Computed values

At the r2SCAN level, a sheet of VReS4 (on the lattice of MoReS4) shows an ionization potential of 5.7 eV.

According to PBEsol, tetragonal LiCuO (space group I4/mmm) has a volumetric mass density of 4.316 g/cm^3, a mean distance to the closest neighbouring atom of 1.868 Å, a lattice parameter along the a axis of 8.348 Å, a lattice constant c of 3.820 Å and an average distance from the Li site to its 4 nearest neighbors of 1.979 Å. Measurements on it find a = 8.514, c = 3.809 Å (diffraction).

According to PBE+D3(BJ), CdI2-type magnesium bromide (-0.5% biaxial strain in the (0001) plane) (remark: without LO-TO splitting) has a maximum zone-center phonon frequency (no LO-TO splitting) of 307 cm^-1.

At the rev-vdW-DF2 level, hexagonal ordered W$_{0.5}$Mo$_{0.5}$Se$_{2}$ (space group P-6m2) (-3.6% biaxial strain in the (0001) plane, other dimensions held) shows a mean distance to the closest neighbouring atom of 2.521 Å, a smallest first-neighbour distance of selenium of 2.516 Å and a longest Se bond length in the first coordination shell of 2.525 Å.

At the r2SCAN level, monoclinic Co$_{3}$PtSiGe (space group Pm) (on the lattice of Co3NiSiGe) shows a computed E$_{g}$ of 0.0 eV.

At the PET-MAD-S 1.6 (machine-learned potential) level, hexagonal KSnPBr$_{2}$ (space group P-6m2) shows a heat of formation of -0.8 eV atom⁻¹.

According to PBE+D3(BJ), a sheet of SnSe (tin selenide) has an electron affinity (EA) of 3.5 eV.

According to non-SCC DFTB (tight binding), beta-quartz silica (-3.6% biaxial strain in the (11-20) plane) has an atomic volume of 13 Å³ per atom. In experiments on unstrained SiO2 (P6222), the volume is 13.23 Å³/atom (diffraction).

According to r2SCAN, a sheet of GeSe$_{2}$ (germanium diselenide) (on the lattice of TiSe2) has an electron affinity (EA) of 5.6 eV.

At the PBE+D3(BJ) level, zinc-blende gallium antimonide (space group F-43m) (+2% uniaxial strain along [001]) shows an energy difference ΔE with respect to the unstrained lattice of 1.916 meV atom⁻¹ and an axial stress under uniaxial loading (tensile positive) of 1.106 GPa.

According to r²SCAN+D3(BJ), monoclinic In$_{4}$Ga$_{2}$N$_{3}$As$_{3}$ (space group Cm) has a density of states within about 0.4 eV of the Fermi energy of 0.134 states/eV per atom.

At the GFN1-xTB (tight binding) level, rhombohedral Ge$_{2}$SiC (space group R3m) (at 9 GPa) shows an atomic volume of 16 Å³ per atom.

At the r2SCAN level, VTaNbC3 (space group P3m1) shows a lattice parameter along the a axis of 3.107 Å, a lattice constant c of 7.529 Å, a volumetric mass density of 9.522 g/cm^3 and a mean distance to the closest neighbouring atom of 2.170 Å.

According to PBE, tetragonal ordered HgSe$_{0.5}$Te$_{0.5}$ (space group P-4m2) (on the lattice of Cd2SeTe) (remark: doubtful) has an elastic modulus C$_{44}$ of 12.06 GPa, a Poisson's ratio ν$_{H}$ in the Hill approximation of 0.392, a longitudinal sound speed in the polycrystalline material of 2.708 km s⁻¹, a transverse wave speed c$_{T}$ in a polycrystalline solid of 1.143 km s⁻¹ and a Debye temperature Θ$_{D}$ from the average sound velocity of 119.5 K.

According to PBEsol, L12 PdNi$_{3}$ has an elastic modulus C$_{12}$ of 175.3 GPa, an elastic modulus C$_{44}$ of 128.6 GPa, a largest on-site spin moment of 0.711 μ_B, a Poisson's ratio ν$_{H}$ in the Hill approximation of 0.307, a longitudinal sound speed in the polycrystalline material of 5.817 km s⁻¹ and a transverse wave speed c$_{T}$ in a polycrystalline solid of 3.068 km s⁻¹.

According to HSE06, orthorhombic VOCl (vanadium(III) oxychloride) (space group Pmmn) (-2.4% biaxial strain in the (001) plane) has a computed E$_{g}$ of 2.3 eV. When unstrained VOCl (orthorhombic layered oxyhalide (FeOCl type), Pmmn) is measured, the band gap is 2.0 eV (optical absorption).

According to rVV10, ZnO (space group P4/mmm) has an atomic volume of 14 Å³ per atom. When ZnO (P63mc) is measured, the volume is 11.90 Å³/atom (298 K, diffraction).

According to PBE+U, KNa3Ni4F12 (space group Pm) has a lattice parameter along the a axis of 5.528 Å, a lattice parameter b of 7.903 Å, a lattice constant c of 5.619 Å and an angle between the a and c axes of the conventional cell of 90.40 degrees.

At the PBE+D3(BJ) level, BiSbSeTe2 (space group R3m) (+1.2% uniaxial strain along [0001]) shows a mean transverse strain ε$_{trans}$ of -0.310 %.

At the PBEsol level, orthorhombic BaTiO$_{2}$S (space group Pmm2) shows a heat of formation of -2.6 eV atom⁻¹.

According to r2SCAN, tetragonal InNbO$_{4}$ (indium niobate) (space group P-4m2) has a CBM effective mass of 0.74 m₀.

According to GFN1-xTB (tight binding), a sheet of WMo$_{2}$S$_{6}$ (+2.4% biaxial strain in its plane) has a harmonic mean of the directional hole effective masses of 1.064 m₀, an energy difference ΔE with respect to the unstrained lattice of 12.35 meV atom⁻¹ and a mean in-plane stress (σ$_{xx}$ + σ$_{yy}$)/2 (negative in compression) of 2.581 N/m.

According to PET-OMAD-S (machine-learned potential), monoclinic W$_{3}$HfO$_{8}$ (space group P2/m) has a lowest Γ-point phonon frequency excluding acoustic modes (imaginary reported as negative) of 77.84 cm^-1.

According to PBE, rhombohedral Co$_{3}$Ni$_{2}$Si$_{10}$ (space group R-3m) (-2.4% biaxial strain in the (11-20) plane, other dimensions held) has a mean distance to the closest neighbouring atom of 2.257 Å, a smallest first-neighbour distance of cobalt of 2.221 Å and a longest Co bond length in the first coordination shell of 2.312 Å.

At the WC level, Ir3Ge7-type molybdenum antimonide (remark: doubtful) shows a density of states within about 0.4 eV of the Fermi energy of 0.717 states/eV per atom.

At the r2SCAN level, tetragonal ordered Hf$_{0.6}$Zr$_{0.4}$O$_{2}$ (space group I4/mmm) (+3% biaxial strain in the (001) plane) shows a mean in-plane stress (negative in compression) of 17.92 GPa.

According to WC, corundum-type chromia (+1% biaxial strain in the (10-10) plane) has a net magnetization of 0.0 Bohr magnetons per atom.

According to GFN1-xTB (tight binding), monoclinic ordered Ge$_{0.5}$Si$_{2.5}$N$_{4}$ (space group Pm) (-1% uniaxial strain along [010]) has an atomic volume of 12 Å³ per atom.

At the PBE level, rhombohedral YAlO$_{3}$ (yttrium orthoaluminate) (space group R32) (-3% uniaxial strain along [0001], other dimensions held) (remark: doubtful) shows a harmonic mean of the directional hole effective masses of 1.724 m₀.

According to r2SCAN, orthorhombic HfPtSi (space group Pnma) has an atomic volume of 16 Å³ per atom. As measured, it has a volume of 15.91 Å³/atom (diffraction).

According to r2SCAN, cubic FeSi (iron monosilicide) (space group F-43m) (remark: doubtful: it includes the strain energy of another functional's geometry) has an energy relative to the P213 phase of 1018 meV atom⁻¹.

According to PBEsol+D3, BiAsSe2Te (space group R3m) has an atomic volume of 26 Å³ per atom.